rhombohedral CsBiF₄ (space group #166) | rev-vdW-DF2 | volume 20.4 Å³/atom
tetragonal Hf₂GeO₆ (space group #139) | SevenNet-0 (machine-learned potential) | volume 10.5 Å³/atom
orthorhombic GeSi₃O₈ (space group #42) | rigid-ion Morse (force field) | volume 18.6 Å³/atom
B1 AgCl, (001)-plane biaxial strain: +2% | GFN1-xTB (tight binding) | volume 22.2 Å³/atom; vs measured: unstrained AgCl (Fm-3m): volume = 21.33 Å³/atom (diffraction)